Task: estimate the r2SCAN+rVV10 result for CuCrAs2S6 (P21/c).
Answer: volume per atom 21 Å³ per atom

Task: estimate the r²SCAN result for Hf5ZrN4 (C2/m).
Answer: volume per atom 14 Å³ per atom

Task: estimate the r2SCAN+rVV10 result for hexagonal Ca3AgAl3Ge2 (#189).
Answer: volume per atom 21 Å³ per atom

In the lab, MnV2TeO7 (P-1) shows a volume of 13.02 Å³/atom (295 K, diffraction).
Task: estimate the r²SCAN result for triclinic MnV2TeO7 (#2).
Answer: volume per atom 13 Å³ per atom

Q: What does r2SCAN+U give for triclinic Zn4Cr3Sb(P2O7)4 (#1)?
A: The volume per atom is 11 Å³ per atom.

Task: estimate the GGA-PBEsol result for ZrCuGe (Pnma).
Answer: volume per atom 16 Å³ per atom

Task: estimate the r²SCAN result for pyroxene CaCoGe2O6.
Answer: volume per atom 12 Å³ per atom

Q: What does r²SCAN give for ScGe3 (Cmcm)?
A: The volume per atom is 18 Å³ per atom.

Q: What does r2SCAN+U+rVV10 give for monoclinic CuMn2O5 (#15)?
A: The volume per atom is 10 Å³ per atom.

Q: What does r²SCAN give for Zr4Re3 (P6/mmm)?
A: The volume per atom is 19 Å³ per atom.

Task: estimate the r²SCAN result for ScRhZn (Pnma).
Answer: volume per atom 17 Å³ per atom

Task: estimate the r²SCAN result for orthorhombic Mo16Ni31Sb (#42).
Answer: volume per atom 12 Å³ per atom

Q: What does r2SCAN+rVV10 give for orthorhombic Zr2CuGe4 (#38)?
A: The volume per atom is 17 Å³ per atom.

Task: estimate the r2SCANh result for cubic Sc3BiO (#221).
Answer: volume per atom 18 Å³ per atom

When Zr3Al (Pm-3m) is measured, the volume is 21.18 Å³/atom (diffraction).
Task: estimate the r2SCAN+rVV10 result for cubic Zr3Al (#221).
Answer: volume per atom 21 Å³ per atom

Q: What does r²SCAN give for tetragonal Sc2TiPt3 (#123)?
A: The volume per atom is 17 Å³ per atom.

Experiment gives BaCu2S2 (Pnma) a volume of 19.51 Å³/atom (diffraction).
Task: estimate the HSE06+D3 result for orthorhombic BaCu2S2 (#62).
Answer: volume per atom 18 Å³ per atom

Task: estimate the r²SCAN result for Y5Ni2Te2 (Cmcm).
Answer: volume per atom 25 Å³ per atom

Q: What does HSE06+D3 give for orthorhombic ordered Hg0.75Cd0.25Se (#31)?
A: The volume per atom is 28 Å³ per atom.

Task: estimate the r2SCAN+rVV10 result for monoclinic Bi24CuSb7Te48 (#8).
Answer: volume per atom 36 Å³ per atom

Task: estimate the r²SCAN result for rhombohedral Mg8Al15OsO32 (#166).
Answer: volume per atom 10 Å³ per atom

Task: estimate the HSE result for orthorhombic Cs2HfO3 (#63).
Answer: volume per atom 22 Å³ per atom

Task: estimate the r²SCAN result for orthorhombic V5Mn6Ga (#71) (treated as non-magnetic).
Answer: volume per atom 12 Å³ per atom

Q: What does r2SCAN+rVV10 give for LaSeS5 (P1)?
A: The volume per atom is 26 Å³ per atom.

Experiment gives NaCuO (I4/mmm) a volume of 15.27 Å³/atom (diffraction).
Q: What does r²SCAN give for tetragonal NaCuO (#139)?
A: The volume per atom is 15 Å³ per atom.

Task: estimate the r2SCAN+rVV10 result for orthorhombic Cu3Se2S (#44).
Answer: volume per atom 19 Å³ per atom

Q: What does r2SCAN+rVV10 give for Ba4SnS5 (R-3m)?
A: The volume per atom is 31 Å³ per atom.

Task: estimate the vdW-DF3-opt2 result for monoclinic Nb2PdTe6 (#12).
Answer: volume per atom 26 Å³ per atom

Q: What does r2SCAN+U give for monoclinic CuCrTeO6 (#7)?
A: The volume per atom is 10 Å³ per atom.

Q: What does r²SCAN give for hexagonal LuNi4B (#191)?
A: The volume per atom is 12 Å³ per atom.

Task: estimate the r2SCAN+rVV10 result for monoclinic ZnAl2Se2S2 (#5).
Answer: volume per atom 22 Å³ per atom

When Zr2Se (Pnnm) is measured, the volume is 19.98 Å³/atom (diffraction).
Q: What does r²SCAN give for orthorhombic Zr2Se (#62)?
A: The volume per atom is 20 Å³ per atom.